Simulation summary

Sr4CuAuAs2 (No. 123), P4/mmm configuration, 67% heteroatomic pairs
functional: hybrid DFT (HSE06)
calculated band gap: 0.00 eV

AlGa (R-3m), -0.5% biaxial strain in the (0001) plane
functional: MACE-MPA-0 (machine-learned potential)
average volume per atom: 17.2 Å3/atom

Hf2S (No. 194)
functional: hybrid DFT (HSE06)
remark: doubtful
DOS near E_F (about ±0.2 eV): 0.334 states/eV per atom

Gd2S3-type Y2O3
functional: DFT (r2SCAN)
average volume per atom: 12.8 Å3/atom
expt.: Y2O3 (Ia-3): volume 15.07 Å³/atom (298 K, diffraction)

Ta5W3N6 (No. 12)
functional: DFT-PBEsol
remark: without LO-TO splitting
maximum zone-center phonon frequency (no LO-TO splitting): 698 cm-1

Ti4TaC5 (No. 87), P = 15 GPa
functional: DFT-PBEsol
calculated band gap: 0.00 eV

AgCuZnGeTe4 (I-4), +1% biaxial strain in the (001) plane
functional: DFT (r2SCAN)
(001) out-of-plane strain: -1.257 %

SrCaHf2O6 (No. 123)
functional: MACE-MPA-0 (machine-learned potential)
compression modulus: 167 GPa